{"compound": "ordered W0.5Mo0.5O3", "space_group": "Cmcm, No. 63", "system": "(001) biaxial strain, ε = -3%", "method": "LDA", "E_strain [meV per atom]": 41.11, "mean in-plane normal stress in the tension-positive convention [GPa]": -17.17}
{"compound": "As2 O7 Zn2", "space_group": "C2/m, No. 12", "system": "(010) biaxial strain, ε = +2.4%", "method": "PBE+D3(BJ)", "hole effective mass (harmonic mean over directions) [m0]": 1.661}
{"compound": "Cu2InScO4", "space_group": "P2/m", "method": "r²SCAN", "remark": "doubtful", "hole effective mass (harmonic mean over directions) [m0]": 4.084}
{"compound": "wurtzite CdSe", "space_group": "P6_3mc, No. 186", "method": "PET-OMAD-S (machine-learned potential)", "Voigt–Reuss–Hill shear modulus [GPa]": 14.21, "isotropic Young's modulus in the Voigt–Reuss–Hill (VRH) scheme [GPa]": 39.01, "elastic tensor component C11 [GPa]": 70.73, "elastic tensor component C12 [GPa]": 44.71, "elastic tensor component C13 [GPa]": 37.24, "elastic tensor component C33 [GPa]": 82.02, "measured": "shear modulus 15.3 GPa, Young's modulus 50 GPa, C11 74.1 GPa (hexagonal, single crystal, 298 K), C12 46.09 GPa (single crystal, 300 K), C13 39.3 GPa (at room temperature, on a single crystal), C33 84.3 GPa (hexagonal, single crystal, 298 K)"}
{"compound": "MnVC2", "space_group": "P-6m2", "method": "GGA-PBE", "near-Fermi-level density of states (DOS, window half-width ≈ 0.2 eV) [states/eV per atom]": 0.347}
{"compound": "rock-salt YN", "system": "-4.5% [110] uniaxial strain", "method": "r²SCAN", "calculated direct gap E_g,dir [eV]": 0.658, "measured": "unstrained YN (Fm-3m): smallest direct gap 1.45 eV (powder, optical absorption edge)"}
{"compound": "ordered Hf0.5Zr0.5Se2", "space_group": "I-4m2, No. 119", "system": "pressurized to 4.5 GPa", "method": "MACE-MPA-0 (machine-learned potential)", "V/N [Å^3/atom]": 23.6}
{"compound": "CrFeZnIn intermetallic", "space_group": "P4mm, No. 99", "method": "PBE+rVV10L", "net magnetization [μ_B/atom]": 1.30}
{"compound": "tetragonal perovskite PbTiO3", "system": "+2.4% [100] uniaxial strain", "method": "GGA-PBE", "frequency of the lowest Γ-point optical mode (negative values denote imaginary frequencies) [cm^-1]": 93.49, "average ε_∞": 6.194, "long-wavelength refractive index n_∞ averaged over polarisation directions": 2.489, "measured": "unstrained PbTiO3 (P4mm): electronic permittivity 7 (300 K), refractive index 2.668 (ceramic, at 633 nm)"}
{"compound": "AlSb (aluminum antimonide)", "space_group": "Fm-3m, No. 225", "system": "constrained to the InSb lattice", "method": "GGA-PBEsol", "near-Fermi-level density of states (DOS, window half-width ≈ 0.2 eV) [states/eV per atom]": 0.689, "Fermi velocity averaged over the Fermi surface [10⁵ m/s]": 8.420}
{"compound": "Na2SrSnO4", "space_group": "P-6m2", "system": "-1.6% uniaxial strain along [0001]", "method": "GLLB-SC", "average electron effective mass [m0]": 0.62}
{"compound": "CoAl4 intermetallic", "space_group": "I4/m, No. 87", "method": "MACE-MPA-0 (machine-learned potential)", "V/N [Å^3/atom]": 14.0}
{"compound": "C3 Ge5", "space_group": "P-43m, No. 215", "method": "GGA-PBE", "Vickers hardness predicted by an empirical model [GPa]": 14.26, "speed of sound (longitudinal, polycrystalline) [km/s]": 6.644, "polycrystalline transverse sound velocity [km/s]": 4.105, "Debye temperature from elastic constants [K]": 549.2}
{"compound": "CsCl-type CoAl", "method": "LDA", "remark": "without LO-TO splitting", "highest phonon wavenumber at q = 0 (without LO–TO splitting) [cm^-1]": 348}
{"compound": "Mo1 Na1 O1 S1", "space_group": "R3m, No. 160", "system": "(0001) biaxial strain, ε = +2%", "method": "r²SCAN+D3(BJ)-ATM", "V/N [Å^3/atom]": 13.8}
{"compound": "ZrMo5N6", "space_group": "C2/m", "system": "+2% biaxial strain in the (010) plane", "method": "GGA-PBEsol", "lattice constant a [Å]": 15.16, "unit-cell edge length b [Å]": 2.839, "length of lattice vector c [Å]": 5.805, "D_calc [g/cm³]": 8.704, "mean nearest-neighbour distance [Å]": 2.168, "shortest Zr–neighbor distance in the first coordination shell [Å]": 2.257}
{"compound": "S1 Se1 W1", "space_group": "P3m1, No. 156", "method": "HSE06@PBE", "calculated VBM–CBM gap [eV]": 1.24, "measured": "S1 Se1 W1 (P3m1): optical gap 1.84 eV (film, 1 layer, photoluminescence band centre)"}
{"compound": "SrPbSn2O6 (strontium lead tin oxide)", "space_group": "I-42m, No. 121", "method": "GGA-PBEsol", "average electron effective mass [m0]": 0.43}
{"compound": "As2 Nb2 O9 Pb1", "space_group": "I4/mmm, No. 139", "method": "GGA-PBE", "formation energy per atom [eV/atom]": -1.78}
{"compound": "TaSTe", "system": "sheet", "method": "GGA-PBE", "near-Fermi-level density of states (DOS, window half-width ≈ 0.2 eV) [states/eV per atom]": 0.770}
{"compound": "TaW3", "space_group": "Pm-3n", "system": "+1% biaxial strain in the (110) plane", "method": "EAM (force field)", "V/N [Å^3/atom]": 16.9}
{"compound": "Sr2CaMn2O7 (strontium calcium manganese oxide)", "space_group": "Cmcm, No. 63", "method": "PBE+U", "lattice constant a [Å]": 20.08, "unit-cell edge length b [Å]": 5.430, "length of lattice vector c [Å]": 5.392}
{"compound": "Mg2CdZnSe4 (magnesium cadmium zinc selenide)", "space_group": "Pm, No. 6", "method": "PET-MAD-S 1.6 (machine-learned potential)", "frequency of the lowest Γ-point optical mode (negative values denote imaginary frequencies) [cm^-1]": 46.05}
{"compound": "ordered Sn0.4Ge0.6Te", "space_group": "C2/m, No. 12", "method": "LDA", "calculated VBM–CBM gap [eV]": 0.16}